DFT results

1. rock salt barium selenide, (110) facet, 9.3-Å-thick slab: HSE06@PBE calculated band gap 2.8 eV [observed: bulk BaSe (Fm-3m): band gap 3.7 eV]
2. LiGaVS4 in Imma: PBE calculated band gap 0.0 eV
3. Ta2WPtSiGe3 in Pm: revPBE calculated band gap 0.0 eV
4. WSeTe in P-3m1, 2D slab, number of layers: 2: rev-vdW-DF2 calculated band gap 0.8 eV
5. indium (In), (001) slab, thickness t ≈ 11 Å: r2SCAN calculated band gap 0.0 eV
6. CdHg2Te3 in Imm2, (010) facet, 13.8-Å-thick slab: r2SCAN calculated band gap 0.9 eV
7. KSbS2 in C2/c, (001) surface, 8.8 Å film: PBE0@PBE calculated band gap 2.8 eV [observed: bulk KSbS2 (C2/c): band gap 1.67 eV (polycrystal, 300 K, database entry flagged as not calculated)]
8. ScNbB2 in Pmn21, (100) surface, 9.5 Å film: r2SCAN calculated band gap 0.0 eV
9. AlB2N3 in Cm, (010) facet, 6.6-Å-thick slab: HSE06@PBE calculated band gap 3.4 eV
10. ruthenium ditelluride (RuTe2), (010) slab, thickness ~13 Å, Se replacing the outermost Te atoms: PBEsol calculated band gap 0.2 eV
11. columbite titanium dioxide, (010) facet, 8.2-Å-thick slab: PBEsol calculated band gap 2.7 eV [observed: TiO2 (Pbcn): band gap 3.18 eV (powder, nanostructure, valence-loss EELS and UV-VIS diffuse reflectance)]
12. Y2AlSnSi2 in C2/m, (010) facet, 8.3-Å-thick slab: WC calculated band gap 0.0 eV
13. SnSi2Ge3 in Pmn21, (100) facet, slab thickness 8.1 Å, H-passivated: HSE06 calculated band gap 1.8 eV
14. HfSn3O8 in Cmmm: PBE calculated band gap 1.6 eV
15. ordered ZnTe0.5S0.5 in P-4m2: HSE06 calculated band gap 1.8 eV [observed: ZnTe0.5S0.5 (alloy): band gap 2.36 eV]
16. alpha-germanium selenide in Pnma, 2D slab, number of layers: 2: rVV10 calculated band gap 1.1 eV [observed: GeSe (Pnma): band gap 1.26 eV (nanostructure, 4 layers, diffuse reflectance)]